First-principles data

When Cd3PbSe4 (space group Pm-3m) (on the lattice of Cd3PbS4) is calculated with r²SCAN, the Poisson's ratio (Hill) is 0.342, the longitudinal acoustic velocity (polycrystalline average) is 4.364 km s⁻¹, the transverse sound velocity vt of the polycrystalline aggregate is 2.140 km s⁻¹ and the Debye temperature from elastic wave velocities is 255.7 K. When Cu₄IrNb (space group F-43m, no. 216) is calculated with PBEsol, the Poisson's ratio (Hill) is 0.311, the longitudinal acoustic velocity (polycrystalline average) is 5.483 km s⁻¹, the transverse sound velocity vt of the polycrystalline aggregate is 2.872 km s⁻¹ and the Debye temperature from elastic wave velocities is 412.4 K. We ran PBEsol on Cu₃Pt₂Co (space group Pmmm, no. 47) and found that its Poisson's ratio (Hill) is 0.333, its longitudinal acoustic velocity (polycrystalline average) is 4.754 km s⁻¹, its transverse sound velocity vt of the polycrystalline aggregate is 2.381 km s⁻¹ and its Debye temperature from elastic wave velocities is 342.1 K. We ran PBEsol on ZnS (space group P4₂/mnm, no. 136) and found that its Poisson's ratio (Hill) is 0.358, its longitudinal acoustic velocity (polycrystalline average) is 5.075 km s⁻¹, its transverse sound velocity vt of the polycrystalline aggregate is 2.389 km s⁻¹ and its Debye temperature from elastic wave velocities is 293.7 K. In experiments on ZnS (F-43m), the transverse speed of sound is 2.78 km/s (from the shear modulus and density). In experiments on ZnS (phase not stated), the Poisson's ratio is 0.3 and the Debye temperature is 310 K. In experiments on ZnS (sphalerite, F-43m), the longitudinal speed of sound is 5.31 km/s (mean value for mineral).